Calculated properties

NaAlTe2 [I4/mcm] / Boltzmann equation in r²SCAN+rVV10 / coherence fraction κC/(κP + κC) at 300 K from r2SCAN BTE calculations 13.79 % / lattice thermal conductivity anisotropy ratio κ_max/κ_min at 300 K (BTE, r2SCAN) 3.78 / lowest principal lattice thermal conductivity at 300 K from the phonon Boltzmann equation with r2SCAN force constants 0.53 W/mK / average frequency-normalised phonon linewidth at 300 K (Boltzmann transport, r2SCAN) 6.74 % / average lattice thermal conductivity at 300 K from the Boltzmann transport equation with r2SCAN 1.03 W/mK
Be1 P2 [C2/c] / r²SCAN / electronic part of the relative permittivity at the r²SCAN level 9.05
L12 Ni3Si / r²SCAN / signed spin polarisation of the current (majority +, minority −) 0.00 % / lowest plasma frequency ωp along any direction 1.96 eV / largest principal value of the plasma frequency tensor 1.96 eV / resistivity–MFP product 24.1 10⁻¹⁶ Ω m² / product of bulk resistivity and mean free path along the most favourable axis 24.1 10⁻¹⁶ Ω m² / resistivity × electron MFP, worst axis 24.1 10⁻¹⁶ Ω m²
Th2Cu7Ga3 [P2/m] / r²SCAN / minimum over directions of the r2SCAN phonon-limited resistivity ρ at 300 K 23.78 μΩ·cm
Al1 Ir1 U1 [P-62m] / r²SCAN / E_form -0.81 eV/atom
O1 Te1 Zr1 [P4/nmm] / r²SCAN+D3 / average volume per atom 19.8 Å³/atom
AuIn3O6 [P-1] / r²SCAN+rVV10 / mass per unit volume 8.65 g/cm3 / energy above the lowest-energy combination of other phases 18 meV/atom / cohesive energy 4.35 eV/atom
Mg2VRh5B2 [P4/mbm] / r²SCAN / r²SCAN fraction of the positive part of CTE(300 K) compensated by modes with γi < 0 0.00 % / orientationally averaged coefficient of linear thermal expansion αL at 300 K from fully quasiharmonic r²SCAN calculations 9.4 ppm/°C / thermally induced film stress on silicon per unit temperature difference (from the r2SCAN expansion coefficient) 2.27 MPa/K
GeSb2Te4 [R3m] / r²SCAN+rVV10 / E_form -0.10 eV/atom [experiment: GeSb2Te4 (phase not stated): formation enthalpy = -92 kJ/mol]
beta-Sn [I41/amd] / r²SCAN, for the best-conducting or the mean polarisation / energy ħω_pl of the lowest plasma resonance (highest-conductivity or mean polarisation) 13.69 eV
O2 Zr1 [Pca21] / Boltzmann equation in r²SCAN / coherence fraction κC/(κP + κC) at 300 K from r2SCAN BTE calculations 5.63 % / lattice thermal conductivity anisotropy ratio κ_max/κ_min at 300 K (BTE, r2SCAN) 1.25 / lowest principal lattice thermal conductivity at 300 K from the phonon Boltzmann equation with r2SCAN force constants 7.78 W/mK / average frequency-normalised phonon linewidth at 300 K (Boltzmann transport, r2SCAN) 1.87 % / isotropic average of the lattice thermal conductivity at 300 K at the r2SCAN level 8.6 W/mK [experiment: O2 Zr1 (phase not stated): thermal conductivity = 1.97 W/(m K) (crucible material)]
Mg1 O5 V2 [Cmcm] / Meep, on r²SCAN+U with the gap of HSE06 / wire-grid ER (248 nm) 2.0 dB / transmittance of the wire-grid polarizer at 248 nm 92 %
Ga3 Ru1 Zr2 [Cm] / r²SCAN / bulk modulus B 129 GPa
antifluorite Rb2Te / HSEsol / calculated bandgap energy 2.66 eV [experiment: Rb2Te (phase not stated): band gap = 3.3 eV]
Cr1 Cu1 S4 Sn1 [Imma] / Meep, on r²SCAN with the gap of HSE06 / WGP ER (λ = 248 nm) 40.9 dB / WGP transmittance at 248 nm 43 %
Ca3 F2 Sn1 [Pnma], temperature: 300 / Boltzmann equation in r²SCAN / average lattice thermal conductivity at 300 K from the Boltzmann transport equation with r2SCAN 2.02 W/mK / lowest principal lattice thermal conductivity at 300 K from the phonon Boltzmann equation with r2SCAN force constants 1.22 W/mK / lattice thermal conductivity anisotropy ratio κ_max/κ_min at 300 K (BTE, r2SCAN) 2.58 / average frequency-normalised phonon linewidth at 300 K (Boltzmann transport, r2SCAN) 2.19 % / coherence fraction κC/(κP + κC) at 300 K from r2SCAN BTE calculations 12.73 %
In1 O14 P4 Sb1 [Pna21] / r²SCAN / magnetic moment 0.00 μB/atom
N1 O1 Ti3 [R3c] / r²SCAN / magnetic moment 0.00 μB/atom
Nb1 Ni4 [Imma] / r²SCAN / intermediate-to-maximum principal plasma frequency ratio 0.93 / solar-weighted absorptance of a planar surface 35 % / visible light transmittance of a film 10 nm thick 9 % / −ε′/ε″ (633 nm) 0.00 / reflectance at 633 nm 65 % / difference in %R between polarizations (λ = 633 nm) 3 points
Ba1 Be2 N2 [I4/mcm] / Boltzmann equation in r²SCAN / coherence fraction κC/(κP + κC) at 300 K from r2SCAN BTE calculations 1.89 % / κph anisotropy (most conductive over least conductive direction) at T = 300 K in r2SCAN 3.15 / lattice thermal conductivity along the least conductive direction at 300 K (r2SCAN) 5.43 W/mK / mean fractional phonon linewidth ⟨Γ/ω⟩ at T = 300 K from r²SCAN 1.6 % / average lattice thermal conductivity at 300 K from the Boltzmann transport equation with r2SCAN 13.22 W/mK
BiMnO3 [C2/c] / r²SCAN+U / MFP above which phonons contribute half of κL at 300 K from the Boltzmann transport equation with r²SCAN+U 20.3 nm / 4-phonon to total scattering rate ratio τ_4ph⁻¹/τ_tot⁻¹ for heat-carrying modes (phonon BTE, r2SCAN+U, 300 K) 13.9 %
Cs2 S4 Zn3 [Ibam] / Boltzmann equation in r²SCAN / coherence fraction κC/(κP + κC) at 300 K from r2SCAN BTE calculations 10.23 % / lattice thermal conductivity anisotropy ratio κ_max/κ_min at 300 K (BTE, r2SCAN) 1.79 / lowest principal lattice thermal conductivity at 300 K from the phonon Boltzmann equation with r2SCAN force constants 1.08 W/mK / average frequency-normalised phonon linewidth at 300 K (Boltzmann transport, r2SCAN) 2.87 % / average lattice thermal conductivity at 300 K from the Boltzmann transport equation with r2SCAN 1.57 W/mK / mean phonon thermal conductivity κph at 300 K and 20 nm grain size calculated with the r2SCAN functional 0.867 W/mK
chalcopyrite LiInTe2 / r²SCAN+rVV10 / mass per unit volume 4.79 g/cm3 / energy above the lowest-energy combination of other phases -31 meV/atom / cohesive energy 3.07 eV/atom [experiment: density = 4.87 g/cm³ (tetragonal)]
wurtzite MgS [P63mc] / r²SCAN / average volume per atom 22.6 Å³/atom [experiment: MgS (Fm-3m): volume = 17.61 Å³/atom (diffraction)]
Ag1 Bi3 O6 [P2/m] / r²SCAN / bulk modulus B 86 GPa
Ho5 Se5 Si1 [C2/m], (001)-oriented surface / r²SCAN / γ_surf 0.77 J/m²
Mn1 Ni4 [I4/m] / r²SCAN+DMFT at 600 K with a fixed double counting, paramagnetic, with an assumed rate for phonons / electrical resistivity at 600 K from dynamical mean-field theory 61 μΩ·cm / DMFT Seebeck coefficient at 600 K 4.9 μV/K
Bi1 Na7 O6 [R3] / r²SCANh / average volume per atom 13.5 Å³/atom
Ga2Al2GeO8 [C2/m] / HSE / E_form -2.37 eV/atom
Ga1 Pr2 [Pnma] / r²SCAN+rVV10 (remark: 4f moments left out) / magnetic moment 0.00 μB/atom
Al4 In4 Mn4 Y1 [I4/mmm] / r²SCAN / E_form -0.23 eV/atom
Cd1 In1 Sb1 Te1 [Cc] / r²SCAN+rVV10 / E_form -0.31 eV/atom